DFT results

Measurements on Bi2SeTe2 (R-3m) find a band gap of 0.3 eV (n-type). At the GW (G₀W₀@PBEsol) level, Bi₂SeTe₂ [R3m, no. 160] (+1.6% axial strain in the [11̄00] direction) shows a calculated minimum direct band gap of 0.561 eV.

At the WC level, Li2CuO2 [C2/c] shows a calculated energy gap of 0.00 eV.

Experimentally, Al2Cu (I4/mcm) has a volume of 14.96 Å³/atom (diffraction). According to DFT-PBEsol, Al₂Cu [P3̄m1, no. 164] has an atomic volume of 14.3 Å^3/atom.

At the DFT-PBEsol level, AgLaO₂ [R3̄m, no. 166] (uniaxial ε_[0001] = +2%, ε_⊥ = 0) (remark: without LO-TO splitting) shows a top zone-centre optical mode of 555 cm⁻¹.

At the DFT-r2SCAN level, Cu₂O₃Sr [Cmmm, no. 65] (-2.4% (010) biaxial strain) shows an atomic volume of 12.8 Å^3/atom.

As measured, AlSb (F-43m) has a bulk modulus of 57.3 GPa (4-coordinated). According to optB88-vdW, aluminum antimonide (AlSb) has a bulk modulus B_0 of 49 GPa.

At the SevenNet-l3i5+D3(BJ) (machine-learned potential) level, InMn₂NaTe₄ [I4̄2m, no. 121] (+1.5% axial strain in the [110] direction) shows an atomic volume of 33.5 Å^3/atom.

At the PBE+D3(BJ) level, ordered BiSbSe₁.₅S₀.₅Te [Pm, no. 6] shows an atomic volume of 28.3 Å^3/atom.

According to SCAN, NSTa [C2/m, no. 12] has a m_h* (harmonic average over directions) of 1.090 m0.

At the DFT-r2SCAN level, N₄NbRu₂V [Cm, no. 8] ((001) in-plane biaxial strain of +2.4%, no out-of-plane cell relaxation) shows an electronic DOS in a window of about ±0.2 eV centered on the Fermi energy of 0.525 states/eV per atom, a strain energy E_s of 22.52 meV atom⁻¹ and an average in-plane stress (tensile positive) of 13.85 GPa.

At the MACE-MPA-0+D3(BJ) (machine-learned potential) level, I₆PbSn [R3, no. 146] (-0.8% axial strain in the [112̄0] direction) shows a strain energy E_s of 0.106 meV atom⁻¹ and a longitudinal stress in uniaxial tension (+) or compression (−) of -0.102 GPa.

According to DFT (LDA), Cs4WSeO6 [P3] (remark: doubtful) has a m_e* of 5.14 m0.

When unstrained Gd2O2Se (P-3m1) is measured, the band gap is 3.6 eV (powder). According to PBE+U, Gd2O2Se [P-3m1] (+1.5% uniaxial strain along [0001], other dimensions held) has a calculated energy gap of 1.86 eV.

At the DFT-PBE level, MnAl2Te4 [Fmm2] shows a magnetization M of 0.00 Bohr magnetons per atom.

At the MACE-MPA-0 (machine-learned potential) level, TaNbSi4 [P2] (+3.38% shear strain between [001] and [100]) shows a strain energy E_s of 7.189 meV atom⁻¹ and a stress in shear of 4.624 GPa.

At the PBE+U level, FeO₂Tl₂ [Ibam, no. 72] shows a magnetization M of 0.00 Bohr magnetons per atom.

Experiment gives AsCuS (Pnma) a formation enthalpy of -64.11 kJ/mol, or -0.2215 eV/atom (298 K, EMF with Cu+ solid electrolyte). At the DFT-PBE level, lautite (AsCuS) [Pnma, no. 62] shows a formation energy from the elements of -0.18 eV atom⁻¹.

At the DFT-PBEsol level, magnesium scandium sulfide (MgSc₂S₄) [Fd3̄m, no. 227] (+1.5% (001) biaxial strain) shows a ρ of 2.696 g/cm³, an average nearest-neighbor distance of 2.480 Å, a d_min(Mg–first shell) of 2.448 Å, a maximum first-shell bond length around magnesium of 2.448 Å and an out-of-plane strain normal to (001) of -2.183 %.

At the DFT-r2SCAN level, ordered Ta₀.₇₅Nb₀.₂₅N [C2, no. 5] (shear strain of +1.12% between the [010] and [100] directions) shows a m_h* (harmonic average over directions) of 0.185 m0, a strain energy E_s of 1.021 meV atom⁻¹ and a stress in shear of 2.682 GPa.

At the DFT-r2SCAN level, CdGe₄Ni₃S₈ [Pm, no. 6] (remark: doubtful: it includes the strain energy of another functional's geometry) shows a formation energy from the elements of -0.24 eV atom⁻¹.

According to PET-MAD-S 1.6+D3(BJ) (machine-learned potential), ordered Sn₀.₂Si₀.₈C [R3m, no. 160] (shear strain of +0.75% between the [11̄00] and [0001] directions) has a strain energy E_s of 0.213 meV atom⁻¹ and a stress in shear of 0.859 GPa.

At the PET-MAD-S 1.6 (machine-learned potential) level, Mg3ZnO4 [P4/mmm] shows a total energy with respect to the P3m1 structure of -77.57 meV atom⁻¹.

At the PBE+D4 level, F₄HgRb₂ [I4/mmm, no. 139] (at 2 GPa) shows a m_h* (harmonic average over directions) of 0.795 m0.

According to PBE+U, CoF₇Li₂Zn [Imma, no. 74] has an atomic volume of 11.9 Å^3/atom.

At the HSE06@PBE level, AsB₆N₅ [R32, no. 155] shows a calculated energy gap of 2.41 eV.

According to optB88-vdW, C₂N₂Ti₃V [Cm, no. 8] (-2.4% (001) biaxial strain) has an electronic DOS in a window of about ±0.2 eV centered on the Fermi energy of 0.418 states/eV per atom.

At the DFT-PBEsol level, hafnium germanate (HfGeO₄) [I4₁/a, no. 88] (using the HfZrO₄ cell parameters) shows an average nearest-neighbor distance of 1.883 Å and an average of the 4 shortest interatomic distances from the Ge site of 1.820 Å.

At the DFT-PBEsol level, BaSrTi2O6 [P4mm] (+3% biaxial strain in the (001) plane) shows a strain energy E_s of 21.11 meV atom⁻¹ and an average in-plane stress (tensile positive) of 8.986 GPa.

At the DFT-PBEsol level, Cu₂InO₄Sc [C2/m, no. 12] shows a bulk modulus B_0 of 139 GPa.

According to PBE+U, Mn₃NiO₁₆P₄ [Pm, no. 6] has an atomic volume of 11.8 Å^3/atom.

At the PBE+D3(BJ) level, Ge2SiN4 [R3m] (+4.5% biaxial strain in the (11-20) plane) shows a m_e* of 0.51 m0.

According to PBE+D3(BJ), Al₂B₃GaN₆ [Cm, no. 8] (-0.75% axial strain in the [010] direction) (remark: doubtful) has a m_h* (harmonic average over directions) of 0.808 m0.